Simulation summary

1. ordered HfS1.2Se0.8 in #12, two-dimensional structure, layer count 1: rVV10 energy of cleavage 0.38 J/m2
2. InSbSe2 in #166, (11-20) face, 6.2 Å thin film: PET-OMAD-S (machine-learned potential) E_surf 0.46 J/m2
3. LaCu2GeSi in #107, Bi at the Si position, 1-in-5 replacement: SevenNet-l3i5 (machine-learned potential) energy of substitution 0.84 eV
4. HfPt3Se8 in #12: HSE12s+SOC calculated band-gap energy 0.71 eV
5. Ti2GaN in #160, (11-20) face, 8.9 Å thin film: DFT-HSE06 (remark: doubtful: it includes the strain energy of another functional's geometry) E_surf 2.24 J/m2
6. MnFe2Co in #25, (110) face, 7.9 Å thin film: DFT-HSE06 calculated band-gap energy 0.00 eV
7. SrRh6As4 in #187, Sn at the As position (9-fold site), 1-in-12 replacement: r2SCAN+SOC (remark: doubtful: it includes the strain energy of another functional's geometry) energy of substitution 0.45 eV
8. Cd3HgSeS3 in #38: WC formation energy per atom -0.58 eV per atom
9. Ga2Al3As5 in Cm, (010) surface, 8.0 Å film: DFT-HSE06 average nearest-neighbour interatomic distance 2.436 Å, vertical distance between the film's topmost and bottommost nuclei 6.521 Å, minimum nearest-neighbour distance 2.422 Å
10. wurtzite MgSe in P63mc, Si substituting for Se, 1 in 36: r2SCAN0 (remark: doubtful) calculated maximum bandgap in the neighbourhood of the Fermi energy 1.975 eV, calculated ε(lowest unoccupied) − ε(highest occupied) 1.975 eV [measured: undoped MgSe (zinc blende, F-43m): band gap 4.05 eV (300 K)]
11. Zr4CoNi3Bi4 in P-43m: vdW-DF3-opt2 density of electronic states g(E) within roughly 0.4 eV on either side of the Fermi level 0.644 states/eV per atom
12. Na4TcO5 in #79, Mg at the Na position, 1-in-12 replacement: r2SCAN+rVV10 (remark: doubtful: the cells may be in different spin or electronic states, so their differences needn't come from the stated change) density of electronic states g(E) within roughly 0.4 eV on either side of the Fermi level 0.416 states/eV per atom
13. ordered PbS0.5Se0.5 in #141, (110) face, 10.6 Å thin film: DFT-r2SCAN electron affinity (EA) 4.23 eV
14. MgCd2Hg2Te5 in #8: HISS calculated maximum bandgap in the neighbourhood of the Fermi energy 1.469 eV, calculated ε(lowest unoccupied) − ε(highest occupied) 1.469 eV
15. epsilon-iron monosilicide, (001) face, 6.6 Å thin film: DFT-HSE06 calculated band-gap energy 0.00 eV [measured: bulk FeSi (B20, P213): band gap 0.05 eV (at low temperature, approximate)]
16. C54 titanium disilicide, (110) face, 4.1 Å thin film: rMS-RPBEl vacuum work function 3.59 eV [measured: TiSi2 (Fddd): work function 3.95 eV]
17. haydeeite (MgH6Cu3O6Cl2), F at the O position, 1-in-18 replacement: N12 (remark: doubtful: it includes the strain energy of another functional's geometry) energy of substitution -0.64 eV
18. SnTeS4 in #31, two-dimensional structure, thickness of 3 layers: DFT (LDA) calculated band-gap energy 0.64 eV
19. Mn2TiS4 in C2/m, (010) surface, 8.2 Å film: DFT-r2SCAN (remark: doubtful) vacuum work function 5.33 eV
20. SrCaZnP2 in #36, (100) face, 8.2 Å thin film: DFT-r2SCAN E_surf 1.07 J/m2
21. In3GaAs2Sb2 in C2/m, (100) surface, 20.1 Å film: DFT-PBEsol vacuum work function 4.23 eV
22. YHf2Rh3 in P4/mmm: DFT-r2SCAN mean atomic volume 18.3 A^3/atom
23. scheelite-type scandium vanadate in #88, (001) face, 13.2 Å thin film: DFT-PBEsol calculated band-gap energy 2.38 eV [measured: bulk ScVO4 (I41/amd): optical gap 3.49 eV (77 K, lowest band of the luminescence excitation spectrum)]
24. CsKZn2As2 in #164, (11-20) face, 6.3 Å thin film: DFT-r2SCAN electron affinity (EA) 2.53 eV